Computed values

We ran DFT (r2SCAN) on KCuSe (Cmcm) and found that its cell volume per atom is 34.3 Å^3/atom. In the lab, KCuSe (P63/mmc) shows a volume of 24.06 Å³/atom (diffraction).

We ran TASK on Mg<sub>2</sub>In<sub>2</sub>Se<sub>5</sub> (P-3m1) and found that its computed E<sub>g</sub> is 1.88 eV.